DFT results

Compound  Symmetry  Case  Functional  Remark  Result  experiment
hexagonal ScAlCO  P63mc  ε = +1.6% along [1-100], all other strain components zero  r²SCAN  -  mean nearest-neighbor separation 1.956 Å; distance from carbon to the closest atom in its first coordination shell 2.045 Å; maximum first-shell C–neighbour separation r_max 2.061 Å  -
orthorhombic Rh2CdPb3  Fmmm  -  HSE06  -  formation energy per atom -0.05 eV atom⁻¹  -
monoclinic GeSn2Te2Se  C2  -  PBEsol  -  V/N 28.0 A^3/atom  -
tetragonal CaYPt2  P4/mmm  -  LDA  without LO-TO splitting  ω_max(Γ) 250 cm-1  -
tetragonal Ca2PtNiGe2  P-4m2  -  r²SCAN  -  DOS within ~0.2 eV of E_F 0.670 states/eV per atom; free-carrier plasma energy averaged over all directions 4.111 eV; bare in-plane plasma frequency ω_p,ab 4.661 eV; c-axis Drude plasma frequency 2.693 eV; direction-averaged resistivity scaling figure of merit (ρ_0λ) 13.15 10⁻¹⁶ Ω m²; basal-plane ρλ 10.12 10⁻¹⁶ Ω m²  -
NiCoS2  P-4m2  +1.5% uniaxial strain along [100]  r2SCAN+rVV10  -  DOS within ~0.4 eV of E_F 0.674 states/eV per atom; highest Γ-point phonon frequency of the simulation cell 342.7 cm-1; largest local magnetic moment (spin contribution) 1.865 μ_B; strain energy E_s 1.443 meV per atom; uniaxial stress (tension positive) 1.830 GPa  -
rhombohedral MoV2S6  R-3  under uniaxial strain of +1.6% in the [11-20] direction  LDA  -  DOS within ~0.2 eV of E_F 0.583 states/eV per atom; strain energy E_s 2.682 meV per atom; uniaxial stress (tension positive) 2.893 GPa  -
tetragonal NbCuIn2  P4/mmm  -  r2SCAN+SOC  -  V/N 18.0 A^3/atom  -
Li2O  Pnma  -  r2SCAN+D4  -  frequency of the lowest Γ-point optical mode (negative values denote imaginary frequencies) 161.5 cm-1; mean clamped-ion dielectric constant 2.865; isotropically averaged refractive index n(λ → ∞) 1.692  Li2O (Fm-3m): electronic permittivity 2.68 (infrared reflectivity); Li2O (antifluorite (C1), Fm-3m): refractive index 1.644 (at 589 nm)
tetragonal Ta2NbVN4  P4mm  -  PBEsol  not the ground state; doubtful  V/N 10.1 A^3/atom  -
rhombohedral LaSc3O6  R-3  -  HSE06+BSE  doubtful  binding energy E_b of the lowest-energy direct exciton 0.771 eV; photon energy of the first optically allowed exciton resonance 4.972 eV; refractive index at λ = 589 nm from the Bethe–Salpeter equation 2.115  -
rhombohedral WTi2VC4  R3m  -  MACE-MPA-0 (machine-learned potential)  without LO-TO splitting  ω_max(Γ) 705 cm-1  -
hexagonal TiTaAlN  P-6m2  -  PBEsol  -  compression modulus 190 GPa  -
Ta2WMo  P4/mmm  -  PBEsol  -  V/N 16.4 A^3/atom  -
hexagonal CaZnSn  P63mc  pressure: 0.5 GPa  SG4  -  V/N 22.7 A^3/atom  CaZnSn (P63mc) at ambient pressure: volume 23.86 Å³/atom (diffraction)
monoclinic WMo2STe3Se2  Cm  (001) plane strained biaxially by +1.5%  r2SCAN+rVV10  -  calculated E_gap 0.82 eV  -
CuPt-type InAlP2  -  (0001) plane strained biaxially by -2%  r²SCAN  -  out-of-plane strain normal to (0001) 1.109 %  -
tetragonal Rb4Li4TeSe3  I4mm  -  HSE06  -  calculated E_gap 3.16 eV  -
tetragonal Ta2CrIr  P4/mmm  (001) plane strained biaxially by -3.6%  PET-OMAD-S (machine-learned potential)  -  frequency of the lowest Γ-point optical mode (negative values denote imaginary frequencies) 104.2 cm-1  -
tetragonal Cd4HgS5  I-4m2  -  LDA  -  V/N 24.2 A^3/atom  -
double perovskite MgLa2GeO6  -  pressure: 5 GPa  PET-OMAD-S (machine-learned potential)  without LO-TO splitting  ω_max(Γ) 720 cm-1  -
LiKPdH2  I4mm  -  PET-OMAD-S (machine-learned potential)  -  compression modulus 25 GPa  -
α-Bi2SeO5  -  (100) plane strained biaxially by +0.8%  r2SCAN+D3(BJ)  -  V/N 16.0 A^3/atom  unstrained Bi2SeO5 (Aem2): volume 15.91 Å³/atom (293 K, diffraction)
orthorhombic EuScZn4  Pmmm  -  HSE06  -  DOS within ~0.2 eV of E_F 0.470 states/eV per atom; near-E_F spin polarization 17.21 %; VRH shear modulus G 31.17 GPa; VRH Young's modulus 77.49 GPa; largest local magnetic moment (spin contribution) 6.997 μ_B; ν (Hill average) 0.243  -